DFT results

Q: What does PBE+D3 give for the copper niobium oxide CuNb3O8 (P21/c, monoclinic)?
A: The unit-cell edge length a is 7.536 Å, the lattice parameter b is 5.056 Å, the lattice constant c is 15.313 Å and the unit cell parameter beta is 107.26 °.
Experiment gives CuNb3O8 (P21/c) a = 7.536 Å (powder X-ray diffraction, on the paper's own axes).

Q: What does rev-vdW-DF2 give for gamma-CuTi-type TiAg?
A: The ΔEf is -0.07 eV/atom.
Measurements on it find a formation enthalpy of -3.199 kJ/mol, or -0.01658 eV/atom (powder, direct synthesis calorimetry).

Q: What does DFT-LDA give for MgCu2-type CePt2?
A: The unit-cell edge length a is 7.596 Å.
As measured, CePt2 (Fd-3m) has a = 7.725 Å (C15).

Task: estimate the r2SCAN meta-GGA result for zincblende ZnSe (F-43m, cubic).
Answer: ε_inf 6.41
As measured, it has an electronic permittivity of 6.

Task: estimate the optB86b-vdW result for sulvanite Cu3NbS4 (P-43m, cubic).
Answer: unit-cell edge length a 5.459 Å
In the lab, Cu3NbS4 (P-43m) shows a = 5.5 Å (294 K, diffraction).

Q: What does LAK give for rocksalt AgCl?
A: The ΔEf is -0.90 eV/atom.
When it is measured, the formation enthalpy is -127.07 kJ/mol, or -0.65849 eV/atom (cerargyrite, 298 K).

Task: estimate the BEEF-vdW result for chalcopyrite MgSiP2 (I-42d).
Answer: unit-cell edge length a 5.736 Å and lattice constant c 10.296 Å
Measurements on MgSiP2 (I-42d) find a = 5.72, c = 10.12 Å (chalcopyrite, 298 K).

Q: What does BLYP give for tetragonal Na3SbS4 (P-421c) (remark: the highest polar mode's)?
A: The long-wavelength transverse optical (TO) phonon frequency is 342 cm^-1.

Q: What does r2SCAN meta-GGA give for the sodium magnesium fluoride NaMgF3 (Pnma, orthorhombic)?
A: The unit-cell edge length a is 5.470 Å, the lattice parameter b is 7.600 Å and the lattice constant c is 5.306 Å.
In the lab, it shows a = 5.489, b = 7.669, c = 5.362 Å (300 K, diffraction, on the paper's own axes).

Q: What does r2SCAN+rVV10 give for B19 TiPt (Pmma, orthorhombic)?
A: The unit-cell edge length a is 4.579 Å, the lattice parameter b is 2.765 Å and the lattice constant c is 4.837 Å.
Experimentally, TiPt (Pmma) has a = 4.55 Å (powder, X-ray diffraction, on the paper's own axes).

Task: estimate the r2SCAN0 result for wurtzite CdS.
Answer: ε_inf 4.86
In the lab, CdS (P63mc) shows an electronic permittivity of 5.27 (298 K).

Task: estimate the r2SCAN0 result for monoclinic Ba2TiO4.
Answer: unit-cell edge length a 6.126 Å, lattice parameter b 7.651 Å, lattice constant c 11.829 Å and unit cell parameter beta 117.43 °

Q: What does r2SCAN0 give for YVO4 (I41/amd) (remark: the highest of several in any direction)?
A: The LO(Γ) frequency is 1014 cm^-1.

Task: estimate the vdW-DF2 result for the chromium nitride Cr2N (P-31m, trigonal).
Answer: cell volume per atom 10.6 A^3/atom
Experiment gives Cr2N (P-31m) a volume of 9.97 Å³/atom (diffraction).

Task: estimate the vdW-DF3-opt2 result for the Ho-Au compound HoAu2 (I4/mmm, tetragonal).
Answer: unit-cell edge length a 3.689 Å and lattice constant c 8.953 Å
Experiment gives it a = 3.676, c = 8.934 Å (CaC2 type).

Q: What does r2SCAN+D3 give for the rhenium carbide Re2C (P63/mmc, hexagonal)?
A: The cell volume per atom is 11.4 A^3/atom.

Task: estimate the vdW-DF3-opt2 result for Cr2GeC MAX phase (P63/mmc).
Answer: effective isotropic shear modulus μ 89.8 GPa, E_iso 234 GPa, isotropic Poisson ratio ν 0.302, elastic stiffness c11 295 GPa, elastic stiffness c12 138 GPa and elastic stiffness c13 141 GPa
Experimentally, it has a shear modulus of 80 GPa (211 MAX phase), a Young's modulus of 245 GPa and a Poisson's ratio of 0.29 (ultrasound).

Task: estimate the rev-vdW-DF2 result for B1 NaH.
Answer: ΔEf -0.26 eV/atom
Experiment gives it a formation enthalpy of -56.3 kJ/mol (rock-salt, 298 K).

Task: estimate the PBE+U result for scheelite-type SrMoO4 (I41/a).
Answer: ΔEf -2.65 eV/atom
In experiments on it, the formation enthalpy is -371.3 kcal/mol (298 K).

Q: What does LAK give for full-Heusler Co2TiSn?
A: The unit-cell edge length a is 6.176 Å.
As measured, it has a = 6.06 Å (AlCu2Mn type, powder).

Task: estimate the vdW-DF3-opt2 result for the ytterbium silver germanide YbAgGe (P-62m, hexagonal).
Answer: elastic stiffness c33 107 GPa, elastic stiffness c44 52.0 GPa and elastic stiffness c66 31.1 GPa
Experimentally, YbAgGe (P-62m) has a C33 of 39.7 GPa (ZrNiAl type, single crystal, 4.2 K, ultrasonic phase comparison), a C44 of 34.4 GPa (hexagonal, single crystal, 4.2 K, zero field, ultrasonic phase comparison) and a C66 of 25 GPa (single crystal, 4.2 K, zero magnetic field, ultrasonic phase comparison).

Q: What does HSE06+D3 give for wurtzite InN?
A: The unit-cell edge length a is 3.510 Å and the lattice constant c is 5.652 Å.
Measurements on it find a = 3.53, c = 5.7 Å (wurtzite, powder X-ray diffraction).

Task: estimate the r2SCAN+D3 result for calcite-type MgCO3 (remark: of the electrons alone, at long wavelengths).
Answer: refractive index n 1.63 and birefringence magnitude 0.177
In the lab, it shows a refractive index of 1.65 (magnesite, at 589 nm, mean of the principal indices) and a size of the birefringence of 0.202 (magnesite, single crystal, at 589 nm).

Task: estimate the optB88-vdW result for Cu2Sb-type Mn2Sb.
Answer: cell volume per atom 16.5 A^3/atom
When it is measured, the volume is 18.17 Å³/atom (diffraction).

Task: estimate the optB88-vdW result for orthorhombic LiGaS2.
Answer: unit-cell edge length a 6.568 Å, lattice parameter b 7.859 Å and lattice constant c 6.277 Å
In the lab, it shows a = 6.519, b = 7.872, c = 6.238 Å (diffraction, on the paper's own axes).

Task: estimate the PBE+D3 result for FePS3 (C2/m) (remark: D3 may have made this false).
Answer: spin contribution to the Fe magnetic moment 3.26 μB
In the lab, FePS3 (C2/m) shows an ordered moment of 4.52 μB (monoclinic layered, single crystal, for Fe, 2 K, single-crystal neutron diffraction).

Q: What does AM05 give for clinopyroxene CaFeSi2O6?
A: The elastic stiffness c33 is 181 GPa, the elastic stiffness c44 is 55.3 GPa and the elastic stiffness c66 is 59.7 GPa.

Task: estimate the PBE0 result for Ca3WO6 (P21/c).
Answer: computed bandgap 5.53 eV
In the lab, it shows a band gap of 3.6 eV (powder, diffuse reflectance).

Task: estimate the HSEsol result for Bi2I4O13 (P212121, orthorhombic).
Answer: ΔEf -0.55 eV/atom

Task: estimate the PBE0 result for perovskite BaZrS3 (Pnma, orthorhombic).
Answer: cell volume per atom 24.9 A^3/atom

Task: estimate the r2SCAN meta-GGA result for the barium gallium selenide Ba2GaSe4 (P21/c, monoclinic).
Answer: unit-cell edge length a 13.313 Å, lattice constant c 20.857 Å and unit cell parameter beta 104.34 °
As measured, it has a = 13.239, b = 6.431, c = 20.643 Å (single crystal, single-crystal X-ray diffraction, on the paper's own axes).

Task: estimate the rVV10 result for the cobalt titanium silicide Co2TiSi (Fm-3m, cubic).
Answer: net spin moment 0.50 μB/atom
Experimentally, it has a saturation moment per atom of 0.49 μB (L2_1).